First-principles data

| formula | space group | case | functional | result | measured |
|---|---|---|---|---|---|
| Pt | Fm-3m | - | revPBE | average volume per atom 15.8 Å³ per atom | volume = 15.08 Å³/atom (diffraction) |
| B2NSb | No. 156 | - | GGA-PBE | density 5.342 g/cc; average nearest-neighbor distance 1.794 Å; lattice parameter a 3.228 Å; unit-cell parameter c 5.422 Å; mean bond length between the Sb site and its 4 nearest neighbours 2.203 Å | - |
| zinc blende cadmium selenide | - | +0.75% isotropic strain within the (111) plane | PBE+D4 | calculated VBM–CBM gap 0.49 eV | unstrained CdSe (zincblende, F-43m): band gap = 1.7 eV (300 K) |
| layered perovskite Sr2MoO4 | I4/mmm | at 6 GPa | SevenNet-l3i5 (machine-learned potential) | average volume per atom 14.4 Å³ per atom | - |
| Nb2W2Se7Te | No. 8 | +3% isotropic strain within the (100) plane | PBE+D3(BJ) | distance from Te to its farthest first-shell neighbor 2.806 Å; lattice strain Δd/d0 of the (100) planes -0.866 % | - |
| lanthanum aluminum germanide (LaAlGe) | No. 109 | +1.5% axial strain along [110] at fixed cross-section | GGA-PBE | average nearest-neighbor distance 2.764 Å; minimum first-shell distance around Al 2.489 Å; distance from Al to its farthest first-shell neighbor 2.525 Å | - |
| 2H-tungsten diselenide | - | - | LDA | min. optical phonon freq. at Γ (imag. as negative) 21.45 cm^-1 | - |
| B4AsPN2 | P-42m | - | r²SCAN | calculated minimum direct energy gap 0.165 eV | - |